DFT results

MnGe [P6/mmm, #191] by PBEsol → electron-phonon coupling strength in the minority spin channel 0.30, electron–phonon transport coupling constant λ<sub>tr</sub> for minority-spin carriers 0.33
NaCl-type TmBi by r²SCAN → λ<sub>e</sub>-ph 0.10, share of the total EPC constant due to the three lowest-frequency phonon branches 25 %, critical temperature for superconductivity with the 4f electrons treated as nonmagnetic 0.00 K, anisotropic superconducting T<sub>c</sub> neglecting 4f magnetic moments 0.00 K, renormalized Sommerfeld coefficient γ<sub>0</sub>(1 + λ<sub>ep</sub>) 0.58 mJ/(K² mol of formula units), density of states at the Fermi level for both spins 0.11 per eV per atom
Ni<sub>2</sub>Ga<sub>2</sub>Al [P-3m1, #164] by r²SCAN → λ<sub>e</sub>-ph 0.17, share of the total EPC constant due to the three lowest-frequency phonon branches 21 %, superconducting critical temperature T<sub>c</sub> 0.00 K, anisotropic superconducting transition temperature 0.00 K, renormalized Sommerfeld coefficient γ<sub>0</sub>(1 + λ<sub>ep</sub>) 3.4 mJ/(K² mol of formula units), density of states at the Fermi level for both spins 0.25 per eV per atom
BaSr<sub>2</sub>Al<sub>2</sub>Sn<sub>2</sub> [Immm, #71] by r²SCAN → λ<sub>e</sub>-ph 0.33, share of the total EPC constant due to the three lowest-frequency phonon branches 8 %, superconducting critical temperature T<sub>c</sub> 0.00 K, anisotropic superconducting transition temperature 0.00 K, renormalized Sommerfeld coefficient γ<sub>0</sub>(1 + λ<sub>ep</sub>) 6.7 mJ/(K² mol of formula units), density of states at the Fermi level for both spins 0.31 per eV per atom
CaZnGe [P-6m2, #187] by r²SCAN → λ<sub>e</sub>-ph 0.50, share of the total EPC constant due to the three lowest-frequency phonon branches 39 %, superconducting critical temperature T<sub>c</sub> 0.96 K, anisotropic superconducting transition temperature 1.1 K, T<sub>c</sub>^McMillan 1.1 K, Allen-Dynes superconducting critical temperature 1.1 K
SrMg<sub>12</sub> [I4/mmm, #139] by r²SCAN → λ<sub>e</sub>-ph 0.22, share of the total EPC constant due to the three lowest-frequency phonon branches 12 %, superconducting critical temperature T<sub>c</sub> 0.00 K, anisotropic superconducting transition temperature 0.00 K, renormalized Sommerfeld coefficient γ<sub>0</sub>(1 + λ<sub>ep</sub>) 14 mJ/(K² mol of formula units), density of states at the Fermi level for both spins 0.37 per eV per atom
Ta2Si [I4/mcm] by PBEsol + spin-orbit coupling → λ<sub>e</sub>-ph 0.26, share of the total EPC constant due to the three lowest-frequency phonon branches 36 %, superconducting critical temperature T<sub>c</sub> 0.00 K, anisotropic superconducting transition temperature 0.00 K, renormalized Sommerfeld coefficient γ<sub>0</sub>(1 + λ<sub>ep</sub>) 3.0 mJ/(K² mol of formula units), density of states at the Fermi level for both spins 0.34 per eV per atom
D011 NiAl<sub>3</sub> by r²SCAN → λ<sub>e</sub>-ph 0.32, share of the total EPC constant due to the three lowest-frequency phonon branches 14 %, superconducting critical temperature T<sub>c</sub> 0.00 K, anisotropic superconducting transition temperature 0.00 K, renormalized Sommerfeld coefficient γ<sub>0</sub>(1 + λ<sub>ep</sub>) 3.4 mJ/(K² mol of formula units), density of states at the Fermi level for both spins 0.27 per eV per atom
Y<sub>2</sub>NiRu<sub>3</sub> [R-3m, #166] by r²SCAN → λ<sub>e</sub>-ph 0.50, share of the total EPC constant due to the three lowest-frequency phonon branches 28 %, superconducting critical temperature T<sub>c</sub> 1.1 K, anisotropic superconducting transition temperature 2.1 K, T<sub>c</sub>^McMillan 1.2 K, Allen-Dynes superconducting critical temperature 1.2 K
antiperovskite Sc<sub>3</sub>InN by r²SCAN → λ<sub>e</sub>-ph 0.17, share of the total EPC constant due to the three lowest-frequency phonon branches 6 %, superconducting critical temperature T<sub>c</sub> 0.00 K, anisotropic superconducting transition temperature 0.00 K, renormalized Sommerfeld coefficient γ<sub>0</sub>(1 + λ<sub>ep</sub>) 6.5 mJ/(K² mol of formula units), density of states at the Fermi level for both spins 0.47 per eV per atom
Ti<sub>7</sub>NbN<sub>8</sub> [Fm-3m, #225] by r²SCAN → λ<sub>e</sub>-ph 0.99, share of the total EPC constant due to the three lowest-frequency phonon branches 21 %, superconducting critical temperature T<sub>c</sub> 18 K, anisotropic superconducting transition temperature 19 K, T<sub>c</sub>^McMillan 19 K, Allen-Dynes superconducting critical temperature 20 K
NaBa2O [Cmme] by r²SCAN → λ<sub>e</sub>-ph 0.14, share of the total EPC constant due to the three lowest-frequency phonon branches 22 %, superconducting critical temperature T<sub>c</sub> 0.00 K, anisotropic superconducting transition temperature 0.00 K, renormalized Sommerfeld coefficient γ<sub>0</sub>(1 + λ<sub>ep</sub>) 5.2 mJ/(K² mol of formula units), density of states at the Fermi level for both spins 0.48 per eV per atom
RuO<sub>3</sub> [P6<sub>3</sub>22, #182] by r²SCAN → λ<sub>e</sub>-ph 0.26, share of the total EPC constant due to the three lowest-frequency phonon branches 12 %, superconducting critical temperature T<sub>c</sub> 0.00 K, anisotropic superconducting transition temperature 0.00 K, renormalized Sommerfeld coefficient γ<sub>0</sub>(1 + λ<sub>ep</sub>) 3.7 mJ/(K² mol of formula units), density of states at the Fermi level for both spins 0.31 per eV per atom
ThPtGa [P-62m, #189] by PBEsol + spin-orbit coupling → λ<sub>e</sub>-ph 0.25, share of the total EPC constant due to the three lowest-frequency phonon branches 31 %, superconducting critical temperature T<sub>c</sub> 0.00 K, anisotropic superconducting transition temperature 0.00 K, renormalized Sommerfeld coefficient γ<sub>0</sub>(1 + λ<sub>ep</sub>) 3.1 mJ/(K² mol of formula units), density of states at the Fermi level for both spins 0.36 per eV per atom
Sm<sub>3</sub>Ru<sub>2</sub>Ge<sub>4</sub> [C2/m, #12] by r²SCAN → λ<sub>e</sub>-ph 0.42, share of the total EPC constant due to the three lowest-frequency phonon branches 19 %, critical temperature for superconductivity with the 4f electrons treated as nonmagnetic 0.36 K, anisotropic superconducting T<sub>c</sub> neglecting 4f magnetic moments 0.40 K, McMillan estimate of T<sub>c</sub> with the 4f electrons treated as non-magnetic 0.42 K, T<sub>c</sub> (Allen-Dynes, no 4f moments) 0.42 K
Zr4Pd2N [Fd-3m] by r²SCAN → λ<sub>e</sub>-ph 0.55, share of the total EPC constant due to the three lowest-frequency phonon branches 19 %, superconducting critical temperature T<sub>c</sub> 1.2 K, anisotropic superconducting transition temperature 1.2 K, T<sub>c</sub>^McMillan 1.4 K, Allen-Dynes superconducting critical temperature 1.4 K
MgPt<sub>5</sub>P [P4/mmm, #123] by r²SCAN → λ<sub>e</sub>-ph 0.26, share of the total EPC constant due to the three lowest-frequency phonon branches 28 %, superconducting critical temperature T<sub>c</sub> 0.00 K, anisotropic superconducting transition temperature 0.00 K, renormalized Sommerfeld coefficient γ<sub>0</sub>(1 + λ<sub>ep</sub>) 8.4 mJ/(K² mol of formula units), density of states at the Fermi level for both spins 0.40 per eV per atom
Li<sub>2</sub>IrSi<sub>3</sub> [P6<sub>3</sub>/mmc, #194] by r²SCAN → λ<sub>e</sub>-ph 0.53, share of the total EPC constant due to the three lowest-frequency phonon branches 17 %, superconducting critical temperature T<sub>c</sub> 2.3 K, anisotropic superconducting transition temperature 2.5 K, T<sub>c</sub>^McMillan 2.6 K, Allen-Dynes superconducting critical temperature 2.7 K [measured: electron–phonon coupling constant = 0.52 (polycrystal, by McMillan's formula, McMillan formula from Tc = 3.7 K and calorimetric Debye temperature); Li2IrSi3 (phase not stated): superconducting temperature = 3.8 K]
HfTi2N3 [Immm] by PBEsol + spin-orbit coupling → λ<sub>e</sub>-ph 0.67, share of the total EPC constant due to the three lowest-frequency phonon branches 21 %, superconducting critical temperature T<sub>c</sub> 7.4 K, anisotropic superconducting transition temperature 7.7 K, T<sub>c</sub>^McMillan 8.3 K, Allen-Dynes superconducting critical temperature 8.5 K
half-Heusler MgPdSb [F-43m, #216] by r²SCAN → λ<sub>e</sub>-ph 0.35, share of the total EPC constant due to the three lowest-frequency phonon branches 50 %, superconducting critical temperature T<sub>c</sub> 0.00 K, anisotropic superconducting transition temperature 0.00 K, renormalized Sommerfeld coefficient γ<sub>0</sub>(1 + λ<sub>ep</sub>) 3.8 mJ/(K² mol of formula units), density of states at the Fermi level for both spins 0.40 per eV per atom
TaW<sub>3</sub> [P2/m, #10] by PBEsol + spin-orbit coupling → λ<sub>e</sub>-ph 0.16, share of the total EPC constant due to the three lowest-frequency phonon branches 30 %, superconducting critical temperature T<sub>c</sub> 0.00 K, anisotropic superconducting transition temperature 0.00 K, renormalized Sommerfeld coefficient γ<sub>0</sub>(1 + λ<sub>ep</sub>) 3.9 mJ/(K² mol of formula units), density of states at the Fermi level for both spins 0.36 per eV per atom
MgPd6Bi [P4/mmm] by PBEsol + spin-orbit coupling → λ<sub>e</sub>-ph 0.31, share of the total EPC constant due to the three lowest-frequency phonon branches 36 %, superconducting critical temperature T<sub>c</sub> 0.00 K, anisotropic superconducting transition temperature 0.00 K, renormalized Sommerfeld coefficient γ<sub>0</sub>(1 + λ<sub>ep</sub>) 17 mJ/(K² mol of formula units), density of states at the Fermi level for both spins 0.69 per eV per atom
Ti<sub>6</sub>Ge<sub>5</sub> [Ibam, #72] by r²SCAN → λ<sub>e</sub>-ph 0.77, share of the total EPC constant due to the three lowest-frequency phonon branches 6 %, superconducting critical temperature T<sub>c</sub> 7.6 K, anisotropic superconducting transition temperature 8.7 K, T<sub>c</sub>^McMillan 8.0 K, Allen-Dynes superconducting critical temperature 8.3 K
Fe<sub>5</sub>Ir [P4/mmm, #123] by PBEsol → electron-phonon coupling strength in the minority spin channel 0.67, electron–phonon transport coupling constant λ<sub>tr</sub> for minority-spin carriers 0.67